According to LDA, the (001) surface plane of B20 MnSi (t_film = 4.5 Å) has a density of states within about 0.2 eV of the Fermi level of 0.686 states/eV per atom, a spin polarisation near the Fermi level of -31.49 % and a largest spin moment on one atom of 2.791 μB. According to LDA, the (11-20) surface plane of Zr2CS MAX phase [P63/mmc] (t_film = 5.1 Å) has a work function of 3.79 eV. At the PET-OMat-S (machine-learned potential) level, PbK2P3 [R-3m] shows a bulk modulus of 38 GPa. At the r²SCAN level, SnNi3 [Pmmn] shows a volume of 12.5 Å³ per atom. As measured, SnNi3 (Fm-3m) has a volume of 13.37 Å³/atom (diffraction).